GGA-PBEsol predicts that O4 Si1 Sn1 [C2/c] (remark: doubtful) has a ΔHf of -2.06 eV atom⁻¹.

r²SCAN predicts that a sheet of SnCdSe2 (+3% uniaxial strain along a shortest lattice vector) has a calculated band gap of 1.46 eV.

GGA-PBEsol predicts that a two-dimensional crystal of Br2 Co1 Pd5 has an average nearest-neighbor distance ⟨dNN⟩ of 2.644 Å, a separation of the outermost nuclei along the surface normal of 7.241 Å, a unit cell dimension a of 3.870 Å and a Br-site bond length averaged over the 4 nearest neighbours of 2.638 Å.

r2SCAN+rVV10 gives Cu1 Ni1 O4 [Amm2] (remark: doubtful: it includes the strain energy of another functional's geometry) a ΔHf of -0.45 eV atom⁻¹.

MACE-MPA-0 (machine-learned potential) predicts that L12 Fe3Ga ((001) plane strained biaxially by +0.75%) has a cell volume per atom of 12.3 Å^3/atom. Experiment gives unstrained Fe3Ga (Pm-3m) a volume of 12.67 Å³/atom (diffraction).

rev-vdW-DF2 predicts that 3C-SiC [F-43m] has a shear modulus (VRH average) of 188.0 GPa, a Young's modulus (Voigt–Reuss–Hill average) of 436.5 GPa, a total-energy difference E − E_P-6m2 of -530.9 meV per atom, a Poisson's ratio (Voigt–Reuss–Hill average) of 0.161 and an estimated Vickers hardness (empirical correlation) of 28.38 GPa. Experiment gives SiC (F-43m) a shear modulus of 191 GPa (β), a Young's modulus of 400 GPa (β, ceramic), a Poisson's ratio of 0.14 (3C (β)) and a Vickers hardness of 2500 kgf/mm², or 24.52 GPa (β, pressureless-sintered dense commercial ceramic).

DFT-LDA gives Cu3 Ni1 [I4/mmm] (+2% [100] uniaxial strain) (remark: doubtful: the average over energy may be far from the value at the Fermi level itself, and can even change the other way) an electronic density of states near the Fermi level (within about 0.2 eV) of 0.446 states/eV per atom.

GGA-PBEsol gives La1 Na1 O6 Ru2 [P4/mmm] (at the lattice parameters of NaLaSn2O6) a total magnetic moment per atom of 0.34 μB/atom.